{"compound": "tetragonal manganese nickel fluoride (MnNiF4)", "space_group": "#125", "method": "DFT (PBEsol)", "remark": "doubtful", "density of states within about 0.4 eV of the Fermi energy [states/eV per atom]": 0.576, "spin polarisation of the electronic states near the Fermi level [%]": 100}
{"compound": "tetragonal potassium lanthanum tin oxide (KLaSn2O6)", "space_group": "#123", "method": "DFT-LDA", "density [g/cc]": 6.508, "average nearest-neighbor distance [angstrom]": 2.166, "unit-cell edge length a [angstrom]": 4.011, "cell parameter along the c axis [angstrom]": 8.111, "⟨d_NN⟩ (K site, 2-fold coordination) [angstrom]": 2.836}
{"compound": "monoclinic lanthanum yttrium niobium oxide (LaYNb2O8)", "space_group": "#5", "method": "DFT (PBEsol)", "remark": "doubtful", "conduction-band effective mass [m₀]": 1.27}
{"compound": "tetragonal lanthanum yttrium aluminum oxide (LaYAl2O6)", "space_group": "#121", "method": "r2SCAN meta-GGA", "average volume per atom [Å³ per atom]": 10.5}
{"compound": "Pd4Au3Ag2In3", "space_group": "P-3m1", "system": "at 3 GPa", "method": "r2SCAN meta-GGA", "average volume per atom [Å³ per atom]": 16.9}
{"compound": "hexagonal tungsten molybdenum tantalum selenide (WMo2TaSe8)", "space_group": "#187", "method": "PBE+D3(BJ)", "ΔH_f [eV/atom]": -0.68}
{"compound": "trigonal BAlP2", "space_group": "#156", "method": "PET-OMat-S (machine-learned potential)", "bulk modulus B_0 [GPa]": 101}
{"compound": "orthorhombic Sn3SSe2", "space_group": "#71", "method": "DFT-LDA", "bulk modulus B_0 [GPa]": 61}
{"compound": "tetragonal hafnium zirconium titanium oxide (HfZr2TiO8)", "space_group": "#111", "system": "under uniaxial strain of +0.75% in the [001] direction", "method": "DFT (PBEsol)", "ΔE vs. the undeformed cell [meV per atom]": 0.514, "stress along the uniaxial loading direction (positive for tension) [GPa]": 2.302}
{"compound": "monoclinic Ge2STe", "space_group": "#6", "system": "under biaxial strain of -0.8% in the (100) plane", "method": "PW91", "remark": "doubtful: the gap is so narrow that the bands may be crossed or inverted", "calculated energy band gap [eV]": 0.13}
{"compound": "hexagonal MoSSe", "space_group": "#186", "method": "PBE+D3(BJ)", "average volume per atom [Å³ per atom]": 18.4}
{"compound": "trigonal indium scandium nitride (InScN2)", "space_group": "#156", "method": "MACE-MPA-0 (machine-learned potential)", "elastic stiffness c44 [GPa]": 53.40}
{"compound": "tetragonal PtFe3 intermetallic", "space_group": "#123", "system": "lattice fixed to that of MnFe3", "method": "revPBE", "density of states within about 0.2 eV of the Fermi energy [states/eV per atom]": 1.172, "average electron speed at the Fermi level [10⁵ m/s]": 2.382, "spin polarisation of the electronic states near the Fermi level [%]": -25.34, "maximum site-projected spin moment [μ_B]": 2.524, "experimental value": "unstrained PtFe3 (ordered fcc, Pm-3m): ordered moment = 2.7 μB (for Fe)"}
{"compound": "Hf2SnSe6", "space_group": "P-3m1", "method": "PBE+D3(BJ)", "ΔH_f [eV/atom]": -1.00}
{"compound": "W3Fe", "space_group": "R-3m", "method": "PET-OMat-S (machine-learned potential)", "elastic stiffness c44 [GPa]": 110.8, "ν_VRH": 0.320, "isotropic aggregate V_P [km/s]": 5.107, "speed of sound (shear waves, polycrystal) [km/s]": 2.627, "Debye temperature (elastic) [K]": 353.7}
{"compound": "monoclinic Fe3CoNi3 intermetallic", "space_group": "#8", "method": "PET-OMat-S (machine-learned potential)", "ΔH_f [eV/atom]": -0.01}
{"compound": "hexagonal GeSe", "space_group": "#194", "method": "SCAN", "density of states within about 0.4 eV of the Fermi energy [states/eV per atom]": 0.140}
{"compound": "hexagonal ScNi6AsP3", "space_group": "#187", "method": "MACE-MPA-0 (machine-learned potential)", "softest optical mode frequency at q = 0 (negative if unstable) [1/cm]": 87.18}
{"compound": "rhombohedral Bi", "space_group": "#166", "system": "(0001) in-plane biaxial strain of +1.5%, no out-of-plane cell relaxation", "method": "DFT (PBEsol)", "remark": "without LO-TO splitting", "ω_max(Γ) [1/cm]": 96, "experimental value": "unstrained Bi (rhombohedral, R-3m): highest zone-centre phonon = 90 cm⁻¹ (single crystal, 300 K, Raman scattering)"}
{"compound": "orthorhombic Fe2CoNi intermetallic", "space_group": "#51", "system": "under biaxial strain of +1% in the (010) plane", "method": "DFT (PBEsol)", "distance from Fe to its farthest first-shell neighbor [angstrom]": 2.523, "(010) out-of-plane strain [%]": -1.321}
{"compound": "hexagonal zirconium molybdenum selenide (ZrMoSe4)", "space_group": "#187", "method": "rev-vdW-DF2", "average volume per atom [Å³ per atom]": 22.7}
{"compound": "orthorhombic B3N2As", "space_group": "#44", "method": "GFN1-xTB (tight binding)", "calculated direct gap E_g,dir [eV]": 3.371}
{"compound": "MnZn", "space_group": "Pm-3m", "method": "MS2", "density of states within about 0.2 eV of the Fermi energy [states/eV per atom]": 0.369, "average electron speed at the Fermi level [10⁵ m/s]": 3.638, "spin polarisation of the electronic states near the Fermi level [%]": -36.16, "maximum site-projected spin moment [μ_B]": 2.844, "experimental value": "Mn0.50Zn0.50 (alloy, β1, CsCl type, Pm-3m): ordered moment = 3.4 μB (for Mn, canted, total Mn moment, neutron diffraction)"}
{"compound": "Pb2SSe", "space_group": "P4/mmm", "system": "+2% uniaxial strain along [001]", "method": "TPSS", "ΔE vs. the undeformed cell [meV per atom]": 4.189, "stress along the uniaxial loading direction (positive for tension) [GPa]": 2.287}
{"compound": "monoclinic PdNi3Ge2Si2", "space_group": "#6", "system": "under biaxial strain of -1.5% in the (001) plane", "method": "PET-OMat-S (machine-learned potential)", "ΔE vs. the undeformed cell [meV per atom]": 3.882, "mean in-plane stress σ_∥ (positive = tensile) [GPa]": -3.090}
{"compound": "CdZnS2", "space_group": "P3m1", "system": "-0.5% biaxial strain in the (0001) plane", "method": "DFT-LDA", "harmonic mean of the directional hole effective masses [m₀]": 0.398, "ΔE vs. the undeformed cell [meV per atom]": 0.496, "mean in-plane stress σ_∥ (positive = tensile) [GPa]": -0.632}
{"compound": "O3-NaRhO2", "space_group": "R-3m", "system": "-3% biaxial strain in the (0001) plane", "method": "HSE06@PBE", "calculated direct gap E_g,dir [eV]": 3.208, "experimental value": "unstrained NaRhO2 (R-3m): band gap = 1.8 eV (298 K, UV-vis diffuse reflectance)"}
{"compound": "monoclinic rubidium gallium aluminum oxide (Rb6GaAlO6)", "space_group": "#8", "system": "(001) in-plane biaxial strain of -3.6%, no out-of-plane cell relaxation", "method": "DFT (PBE)", "calculated direct gap E_g,dir [eV]": 2.783}
{"compound": "B2Te3", "space_group": "R-3c", "method": "vdW-DF", "average volume per atom [Å³ per atom]": 31.3}
{"compound": "NaLiNb2O6", "space_group": "R3", "method": "PBE0@PBE", "calculated energy band gap [eV]": 5.76}
{"compound": "rhombohedral Li16Ta2P8O", "space_group": "#148", "method": "MACE-MPA-0 (machine-learned potential)", "elastic stiffness c44 [GPa]": 30.70, "ν_VRH": 0.237, "isotropic aggregate V_P [km/s]": 5.573, "speed of sound (shear waves, polycrystal) [km/s]": 3.274, "Debye temperature (elastic) [K]": 429.7}
{"compound": "VZn2Al", "space_group": "P4/mmm", "method": "DFT (PBE)", "density of states within about 0.2 eV of the Fermi energy [states/eV per atom]": 0.349, "average electron speed at the Fermi level [10⁵ m/s]": 4.305}